Crystal & experiment & Method & Calculated minimum direct energy gap [eV] \\
\hline
fluorite SiO2 & SiO2 (P42/mnm): optical gap = 8.75 eV (single crystal, 290 K, optical absorption threshold) & GW (G0W0@PBE) & 3.515 \\